Computed values

formula	space group	case	method	remark	result	expt.
Al3GaZn2O8	R-3m	-1.2% biaxial strain in the (0001) plane	PBEsol	-	atomic volume 10 Å³/atom	-
SnSr6GeO2	Fm-3m	-	PBEsol	-	elastic Debye temperature θD 319.2 K	-
AlN	F-43m	+3.6% shear strain between [001] and [110]	HSE06	without LO-TO splitting	ω_max(Γ) 678 cm⁻¹	AlN (F-43m): highest zone-centre phonon = 646 cm⁻¹ (film, infrared spectroscopic ellipsometry)
CaAgMgSi2	I-4m2	on the lattice of CaAgZnSi2	r2SCAN	-	⟨dNN⟩ 2.562 angstrom; average distance from the Mg site to its 4 nearest neighbors 2.575 angstrom	-
MgRaPH	P3m1	-	r2SCAN	without LO-TO splitting	ω_max(Γ) 1039 cm⁻¹	-
LaNiO4	P-1	-1% uniaxial strain along [001]	PBEsol+SOC	-	net magnetic moment μ 0.2 μB/atom	-
Co4CuFeSc2C2	I4/mmm	at 2 GPa	r2SCAN	-	average DOS within approximately ±0.2 eV of the Fermi level 0.562 states/eV per atom	-
Sr4TeSe3	R-3m	-	LDA	-	theoretical energy band gap 1.4 eV	-